Cd5Ni4Pd2Zn (No. 139) (pressure: 4.5 GPa) was studied in r2SCAN, where its lattice constant a equals 4.152 Å, its lattice constant c equals 20.12 Å, its density equals 10.29 g/cm³, its mean distance to the nearest neighbour equals 2.630 Å, its shortest distance from Cd to its first shell of neighbours equals 2.547 Å and its longest distance from Cd to its first shell of neighbours equals 3.171 Å.

Within r²SCAN+D3(BJ), AlSe (aluminum monoselenide) (No. 160) is found to have a lattice constant a of 3.740 Å, a lattice constant c of 24.63 Å, a density of 3.539 g/cm³, a mean distance to the nearest neighbour of 2.442 Å and a shortest distance from Al to another atom of 2.442 Å.

Within r2SCAN, PtRh7 (No. 225) is found to have a lattice constant a of 7.636 Å, a density of 13.66 g/cm³ and a mean distance to the nearest neighbour of 2.700 Å.

HfSe2Te2Zr (No. 10) was studied in r²SCAN+rVV10, where its lattice constant a equals 6.588 Å, its lattice constant b equals 3.874 Å, its lattice constant c equals 6.693 Å, its density equals 6.648 g/cm³, its mean distance to the nearest neighbour equals 2.745 Å and its β of the conventional cell equals 93.03 °.

Al2Ga2N3P (No. 156) (+0.8% uniaxial deformation along [1-100]) was studied in PBEsol, where its lattice constant a equals 3.306 Å, its lattice constant c equals 10.93 Å, its density equals 4.295 g/cm³, its mean distance to the nearest neighbour equals 1.982 Å, its shortest distance from P to its first shell of neighbours equals 2.210 Å and its longest distance from P to its first shell of neighbours equals 2.378 Å.

HfPtS6Zr (No. 156) ((0001)-plane biaxial strain: +2.25%) was studied in r²SCAN+D3(BJ), where its lattice constant a equals 3.690 Å, its lattice constant c equals 16.65 Å, its density equals 5.559 g/cm³, its mean distance to the nearest neighbour equals 2.514 Å, its shortest distance from Hf to its first shell of neighbours equals 2.553 Å and its longest distance from Hf to its first shell of neighbours equals 2.554 Å.

Within HSE06, GeO4V (No. 82) is found to have a lattice constant a of 5.212 Å, a lattice constant c of 8.128 Å, a density of 2.821 g/cm³, a mean distance to the nearest neighbour of 1.748 Å, a shortest distance from Ge to its first shell of neighbours of 1.744 Å and a longest distance from Ge to its first shell of neighbours of 1.744 Å.

GeS3SnTe (No. 156) ((0001)-plane biaxial strain: -1.5%) was studied in r²SCAN+D3(BJ), where its lattice constant a equals 3.564 Å, its lattice constant c equals 12.34 Å, its density equals 5.077 g/cm³, its mean distance to the nearest neighbour equals 2.560 Å, its shortest distance from Sn to its first shell of neighbours equals 2.540 Å and its longest distance from Sn to its first shell of neighbours equals 2.540 Å.

KTaO3 (KTO) (No. 38) was studied in r2SCAN, where its lattice constant a equals 3.990 Å, its lattice constant b equals 5.643 Å, its lattice constant c equals 5.643 Å, its density equals 7.006 g/cm³, its mean distance to the nearest neighbour equals 2.157 Å and its mean distance from Ta to its 6 nearest neighbours equals 1.995 Å. Experiment gives KTaO3 (perovskite type, Pm-3m) a density of 7.013 g/cm³ (X-ray cell volume).

Within r2SCAN, HfTe (No. 187) is found to have a lattice constant a of 3.750 Å, a lattice constant c of 3.850 Å, a density of 10.84 g/cm³, a mean distance to the nearest neighbour of 2.897 Å and a shortest distance from Hf to another atom of 2.897 Å.

Zr2S (P63/mmc) (-1.5% uniaxial strain along [0001]) was studied in r2SCAN, where its lattice constant a equals 3.462 Å, its lattice constant c equals 11.74 Å, its density equals 5.844 g/cm³, its mean distance to the nearest neighbour equals 2.641 Å, its shortest distance from Zr to its first shell of neighbours equals 2.641 Å and its longest distance from Zr to its first shell of neighbours equals 2.641 Å.

GdTaO4 (P2/c) (-2% biaxial strain in the (001) plane) was studied in PBEsol, where its lattice constant a equals 5.046 Å, its lattice constant b equals 5.364 Å, its lattice constant c equals 5.407 Å, its density equals 9.187 g/cm³, its mean distance to the nearest neighbour equals 1.974 Å and its shortest distance from Gd to its first shell of neighbours equals 2.317 Å. In the lab, GdTaO4 (P2/c) shows a = 5.17 Å (on the paper's own axes).

tetragonal tin monophosphide was studied in r2SCAN, where its lattice constant a equals 3.835 Å, its lattice constant c equals 6.079 Å, its density equals 5.560 g/cm³ and its mean distance to the nearest neighbour equals 2.608 Å. Experiment gives it a = 3.831, c = 5.963 Å (GeP type, tetragonal, high-pressure phase quenched to ambient, powder X-ray diffraction) and a density of 5.68 g/cm³ (GeP type, tetragonal, high-pressure phase quenched to ambient, powder X-ray diffraction).

OsRuFe2P8 (C2/m) (+2% uniaxial strain along [001]) was studied in HSE06, where its lattice constant a equals 10.07 Å, its lattice constant b equals 5.588 Å, its lattice constant c equals 7.758 Å, its density equals 6.615 g/cm³, its mean distance to the nearest neighbour equals 2.260 Å and its shortest distance from Fe to its first shell of neighbours equals 2.257 Å.

In3GaAl3Sb7 (R3m) was studied in r2SCAN, where its lattice constant a equals 4.477 Å, its lattice constant c equals 76.86 Å, its density equals 5.031 g/cm³ and its mean distance to the nearest neighbour equals 2.709 Å.

Within r2SCAN, AgAlO2 (silver aluminate) (No. 33) ((001)-plane biaxial strain: -1.2%) is found to have a lattice constant a of 5.329 Å, a lattice constant b of 6.886 Å, a lattice constant c of 5.483 Å, a density of 5.508 g/cm³, a mean distance to the nearest neighbour of 1.899 Å and a shortest distance from O to its first shell of neighbours of 1.753 Å. In experiments on AgAlO2 (Pna21), a = 5.431, b = 6.98, c = 5.375 Å (diffraction, on the paper's own axes).